GaIn₂Na₃O₆ (P3̄1m, No. 162), -2% uniaxial strain along [0001]; HSE06 hybrid DFT; theoretical smallest direct gap 4.003 eV
Cd₃Hg₂S₄Te (Imm2, No. 44), -3% biaxial strain in the (100) plane; evGW0@r²SCAN; theoretical smallest direct gap 0.691 eV
CaI₄Sr (P2/m, No. 10), +1% biaxial strain in the (100) plane; r²SCAN+D3(BJ); theoretical smallest direct gap 4.021 eV
In₅P₄Sb (Imm2, No. 44), -3.6% biaxial strain in the (100) plane; HISS+SOC; theoretical smallest direct gap 1.414 eV; energy relative to the unstrained cell 31.15 meV/atom; mean in-plane stress, positive in tension -5.255 GPa
KAuC2 (P42/mmc); HSE06 hybrid DFT; theoretical smallest direct gap 3.103 eV
ILaO₄Sb₂ (P4/mmm, No. 123); B3LYP+SOC; theoretical smallest direct gap 1.497 eV
Al₄As₃InP₂ (R3m, No. 160); HSE06 hybrid DFT; theoretical smallest direct gap 1.972 eV
ilmenite-type MgO₃Ti, -3.6% uniaxial strain along [1-100], other dimensions held; HSE06 hybrid DFT; theoretical smallest direct gap 5.392 eV; energy relative to the unstrained cell 15.31 meV/atom; uniaxial stress, positive in tension -13.73 GPa; vs observed: unstrained MgO3Ti (geikielite, R-3): band gap 3.7 eV
Mg₅S₂Te₃ (I4̄m2, No. 119), +1.8% shear strain between [110] and [001]; DFT (PBEsol); theoretical smallest direct gap 2.217 eV
O₃SnZn (Amm2, No. 38); HSE06 hybrid DFT; theoretical smallest direct gap 2.212 eV; vs observed: O3SnZn (R-3): band gap 3.7 eV (powder, optical absorption)
In₂O₃ (C2/m, No. 12), on the lattice of Y2O3; r2SCAN meta-GGA; theoretical smallest direct gap 0.708 eV; vs observed: unstrained In2O3 (Ia-3): optical gap 3.7 eV
LiHSe (R3m); HSE06 hybrid DFT; theoretical smallest direct gap 3.874 eV
Ga3Al4As7 (R3m); DFT (PBEsol); theoretical smallest direct gap 0.941 eV
BiLiRuZr (F4̄3m, No. 216); DD-r²SCANH; theoretical smallest direct gap 1.492 eV
double perovskite AlNbO₆Sr₂, +3% uniaxial strain along [111]; LDA (VWN); theoretical smallest direct gap 2.879 eV
cristobalite-type AlO₄P (I4̄, No. 82), +0.75% uniaxial strain along [100]; HSE06 hybrid DFT; theoretical smallest direct gap 7.492 eV; energy relative to the unstrained cell 0.011 meV/atom; uniaxial stress, positive in tension 0.416 GPa
C₃Mg₂ (C2/m, No. 12), +1.2% uniaxial strain along [001]; HSE06 hybrid DFT; theoretical smallest direct gap 2.963 eV; energy relative to the unstrained cell 0.369 meV/atom; uniaxial stress, positive in tension 0.917 GPa
AsCdPSn (I2₁2₁2₁, No. 24), -1% biaxial strain in the (100) plane; HISS; theoretical smallest direct gap 1.178 eV; energy relative to the unstrained cell 1.510 meV/atom; mean in-plane stress, positive in tension -0.933 GPa
CdPb₂S₅Sn₂ (R3̄m, No. 166), -1.5% biaxial strain in the (0001) plane; HSE06 hybrid DFT; theoretical smallest direct gap 0.682 eV
Al₄N₃P (Pm, No. 6); r²SCAN0; theoretical smallest direct gap 2.455 eV
Mg₃N₂ (R3̄c, No. 167); DFT-LDA; theoretical smallest direct gap 1.352 eV; vs observed: Mg3N2 (Ia-3): band gap 2.8 eV
HfO₈Zn₆ (Fm3̄m, No. 225); B1WC; theoretical smallest direct gap 2.648 eV
HgMgSe₂ (I4̄2d, No. 122), -2% uniaxial strain along [001]; TM; theoretical smallest direct gap 0.998 eV
CsO₈S₂Sc (P3̄m1, No. 164); HSE06 hybrid DFT; theoretical smallest direct gap 6.266 eV